Formula	Symmetry	Case	Functional	Remark	Result	experiment
Zr2OsCo	R-3m	+3% biaxial strain in the (110) plane, other dimensions held	r²SCAN	not the ground state	density of states within about 0.4 eV of the Fermi level 0.531 states/eV per atom; largest spin moment on one atom 1.691 μB; energy relative to the unstrained cell 35.31 meV/atom; mean in-plane stress, positive in tension 10.23 GPa	-
In2Al4N5Sb	P3m1	-	vdW-DF3-opt2	-	density of states within about 0.4 eV of the Fermi level 0.119 states/eV per atom	-
CoNi8CuSn2	P3m1	-	r²SCAN	-	density of states within about 0.4 eV of the Fermi level 0.867 states/eV per atom; spin polarisation near the Fermi level -40.33 %; largest spin moment on one atom 2.160 μB	-
Ti2Ir	Fd-3m	-	mBEEF	-	density of states within about 0.4 eV of the Fermi level 1.110 states/eV per atom	-
Ba5V5O14	P-3m1	-	r²SCAN	-	density of states within about 0.4 eV of the Fermi level 0.267 states/eV per atom; spin polarisation near the Fermi level 96.79 %; largest spin moment on one atom 2.008 μB	-
ZrMo3S7Te	P3m1	-	N12	-	density of states within about 0.4 eV of the Fermi level 0.193 states/eV per atom	-
ordered MoReS2.5Te0.5Se	Pm	+1.5% uniaxial strain along [100]	rMGGAC	-	density of states within about 0.4 eV of the Fermi level 0.405 states/eV per atom	-
VAu3	Pm-3m	spins up-up-down-down	DFT-LDA	-	density of states within about 0.4 eV of the Fermi level 1.331 states/eV per atom; largest spin moment on one atom 2.349 μB; energy relative to the parallel start 138.1 meV per V atom	-
ordered Hf0.125Zr0.875Si	Cm	-	r²SCAN	-	density of states within about 0.4 eV of the Fermi level 0.278 states/eV per atom	-
IrPtRh4Ni2Al8	Imm2	-	SCAN	-	density of states within about 0.4 eV of the Fermi level 0.438 states/eV per atom	-
TiNb3S4Se4	P3m1	at 4.5 GPa	r2SCAN+D3(BJ)-ATM	-	density of states within about 0.4 eV of the Fermi level 0.364 states/eV per atom; spin polarisation near the Fermi level -31.54 %; largest spin moment on one atom 0.514 μB	-
ordered Hf0.5Zr0.5V3Ge2	Amm2	-1.2% biaxial strain in the (001) plane	GGA-PBEsol	doubtful: the average over energy may be far from the value at the Fermi level itself, and can even change the other way	density of states within about 0.4 eV of the Fermi level 0.548 states/eV per atom	-
Mn2Ru5RhGa4	Cm	+3% biaxial strain in the (010) plane	TASK	not the ground state	density of states within about 0.4 eV of the Fermi level 0.591 states/eV per atom; spin polarisation near the Fermi level 40.10 %; largest spin moment on one atom 3.785 μB	-
HfSn3S4Se2Te2	Cm	-1.6% biaxial strain in the (001) plane	rev-vdW-DF2	-	density of states within about 0.4 eV of the Fermi level 0.273 states/eV per atom; energy relative to the unstrained cell 2.764 meV/atom; mean in-plane stress, positive in tension -1.022 GPa	-
Li3Au8	C2/m	-	r²SCAN	-	density of states within about 0.4 eV of the Fermi level 0.245 states/eV per atom	-
ZrPtGe	Pnma	-1% biaxial strain in the (001) plane	TASK	-	density of states within about 0.4 eV of the Fermi level 0.194 states/eV per atom	-
Y3MnAl3SiGe	P-6	spins alternating (10-10) planes	HSE	-	density of states within about 0.4 eV of the Fermi level 0.348 states/eV per atom; largest spin moment on one atom 3.641 μB	-
VCoNi2Si8	R-3m	at 6 GPa	MS-PBEl	-	density of states within about 0.4 eV of the Fermi level 0.309 states/eV per atom	-
MnAu2Al	Pmmm	on the lattice of MnAu2Ga	r²SCAN	-	density of states within about 0.4 eV of the Fermi level 0.376 states/eV per atom; largest spin moment on one atom 4.099 μB	-
CdCu2O3	Pmmn	on the lattice of SrCu2O3	DFT-LDA	-	density of states within about 0.4 eV of the Fermi level 0.352 states/eV per atom	-
HfNi6Ge6	P6/mmm	-	DFT-LDA	-	density of states within about 0.4 eV of the Fermi level 0.585 states/eV per atom	-
Fe5Ni6Al	Immm	-0.75% uniaxial strain along [001]	GGA-PBEsol	-	density of states within about 0.4 eV of the Fermi level 0.795 states/eV per atom; spin polarisation near the Fermi level -32.17 %; largest spin moment on one atom 2.659 μB; energy relative to the unstrained cell 0.256 meV/atom; uniaxial stress, positive in tension -0.937 GPa	-
CuSn2Sb3	Cm	-	SCAN+rVV10	-	density of states within about 0.4 eV of the Fermi level 0.228 states/eV per atom	-
manganese aluminum germanide	Pmmn	spins up-up-down-down	r²SCAN	-	density of states within about 0.4 eV of the Fermi level 0.335 states/eV per atom; largest spin moment on one atom 2.974 μB	MnAlGe (Cu2Sb type, P4/nmm): ordered moment 1.7 μB (for Mn, M(I) site)
Ba4ZrAgO8	Cmmm	-	r²SCAN	-	density of states within about 0.4 eV of the Fermi level 0.154 states/eV per atom	-
In2Au4BiSb	Amm2	-	vdW-DF	-	density of states within about 0.4 eV of the Fermi level 0.386 states/eV per atom	-
RuZr5N5	C2/m	+3% uniaxial strain along [100]	rMS-RPBEl	-	density of states within about 0.4 eV of the Fermi level 0.510 states/eV per atom	-
Y3Sc3Zn2N2	R-3m	-	GGA-PBEsol	-	density of states within about 0.4 eV of the Fermi level 0.772 states/eV per atom	-
ZnV2O4	I4_1/amd	+3% biaxial strain in the (001) plane, other dimensions held	GGA-PBEsol	-	density of states within about 0.4 eV of the Fermi level 0.703 states/eV per atom; largest spin moment on one atom 1.588 μB; energy relative to the unstrained cell 22.92 meV/atom; mean in-plane stress, positive in tension 11.55 GPa	unstrained ZnV2O4 (I41/amd): ordered moment 0.65 μB (for V, 1.8 K, neutron powder diffraction)
NpGa3	P4/mmm	-	PBEsol+SOC	not the ground state	density of states within about 0.4 eV of the Fermi level 1.522 states/eV per atom; largest spin moment on one atom 3.023 μB; largest orbital moment on one atom, in size 3.008 μB	NpGa3 (Pm-3m): ordered moment 1.5 μB (for Np, Mössbauer spectroscopy)
Mn5Si3	P6_3/mcm	+0.5% biaxial strain in the (0001) plane	GGA-PBEsol	doubtful: the average over energy may be far from the value at the Fermi level itself, and can even change the other way	density of states within about 0.4 eV of the Fermi level 1.185 states/eV per atom	-
C12H12Cl4AuN2	P-1	at 1.5 GPa	r2SCAN+D3(BJ)	-	density of states within about 0.4 eV of the Fermi level 0.108 states/eV per atom	-